Calculated properties

Within DFT (PBEsol), NaAg3SiSe4 (P-43m, #215) is found to have a volume per atom of 28.5 Å3/atom.
Within DFT (r2SCAN), Ti3Zn2Ge (P4/mmm, #123) is found to have a volume per atom of 15.4 Å3/atom.
cubic antiperovskite Ca3GeO (Pm-3m, #221) (+1.5% uniaxial strain along [001]) was studied in SCAN0, where its volume per atom equals 21.0 Å3/atom. Experimentally, unstrained Ca3GeO (Pm-3m) has a volume of 21.14 Å³/atom (diffraction).
Within HISS, Be2SnGeSb2As2 (C2, #5) is found to have a volume per atom of 23.4 Å3/atom.
Within DFT (PBEsol), BaAgSn (P-6m2, #187) is found to have a volume per atom of 29.6 Å3/atom.
Ag2HgSnS3Se (Cm, #8) (-1% uniaxial strain along [010]) was studied in BEEF-vdW, where its volume per atom equals 27.0 Å3/atom.
SiGe (Pmm2, #25) was studied in DFT (PBEsol), where its volume per atom equals 21.3 Å3/atom.
Within DFT (r2SCAN), HgZn3SeTe3 (R3m, #160) is found to have a volume per atom of 28.7 Å3/atom.
MoP (Cmcm, #63) was studied in r²SCAN+SOC, where its volume per atom equals 14.0 Å3/atom. In experiments on MoP (P-6m2), the volume is 14.35 Å³/atom (diffraction).
KTlSeS (Ima2) was studied in optB88-vdW, where its volume per atom equals 27.8 Å3/atom.
AuSn2 (Pnnm, #58) was studied in DFT (PBEsol), where its volume per atom equals 24.8 Å3/atom. In experiments on AuSn2 (Pbca), the volume is 23.72 Å³/atom (diffraction).
Within DFT-LDA, NiB (C2/m, #12) is found to have a volume per atom of 8.4 Å3/atom. Experimentally, NiB (Cmcm) has a volume of 8.02 Å³/atom (diffraction).
Within r²SCAN+D3(BJ)-ATM, ScBi3Se4Cl4 (Cm, #8) is found to have a volume per atom of 29.1 Å3/atom.
InTa3B8 (P6/mmm, #191) was studied in BLYP, where its volume per atom equals 11.3 Å3/atom.
La6IrO12 (R-3, #148) was studied in MACE-MPA-0+D3(BJ) (machine-learned potential), where its volume per atom equals 15.9 Å3/atom.
Hf4SnPN2 (P-6m2, #187) was studied in DFT (PBEsol), where its volume per atom equals 15.3 Å3/atom.